DFT results

Compound & Space group & Case & Functional & Remark & Result & measured \\
\hline
Ni15Co4Ge & P4/mmm & - & DFT-r2SCAN & - & D_calc 9.19 g/cm^3; ΔE vs. competing phases 30 meV/atom; cohesive energy per atom 4.66 eV/atom; DOS(EF) 0.99 per eV per atom & - \\
PaIr3 & Pm-3m & (110) surface & DFT-r2SCAN & - & γ_surf 2.6 J/m2 & - \\
Cu3Sr2O5 & Cmmm & - & r2SCAN+U & - & E_form -1.7 eV/atom & - \\
Ag2PtTm3 & P-3m1 & - & r2SCAN+rVV10 & 4f levels left out & calculated band gap Eg 0.0 eV & - \\
PdTh2Si3 & Fmmm & (012) surface & r2SCAN+rVV10 & - & electron work function 3.8 eV & - \\
Ga2CuNb & P4/mmm & - & r2SCAN+rVV10 & - & calculated band gap Eg 0.0 eV & - \\
MgO & F-43m & - & QSGW & - & calculated band gap Eg 8.4 eV & MgO (phase not stated): band gap = 7.8 eV (bulk value, approximate) \\
Ba2NdV3O11 & P21/c & - & HSE06 (on a learned potential's structures, which DFT didn't relax again where its forces were small, with any size correction from that potential's own relaxations, and in HSE06's lattice) & - & HSE06-calculated migration energy Em for 3D diffusion of H_i 0.792 eV & - \\
hübnerite (WMnO4) & - & - & DFT-HSE06 & - & volume 12 Å^3/atom & volume = 11.50 Å³/atom (diffraction) \\
LaAu3Ge2 & C2/m & neutral La vacancy & DFT-r2SCAN & - & change in total cell magnetization due to one vacancy 0.00 μB & - \\
Cu3Ti5 & P4/mmm & (110) surface & DFT-r2SCAN & - & electron work function 3.9 eV & - \\
MnP2O7 & P63/m & (10-10) surface & r2SCAN+U & with the H2O split & E_ads (H2O, metal/metalloid ion site) -1.61 eV & - \\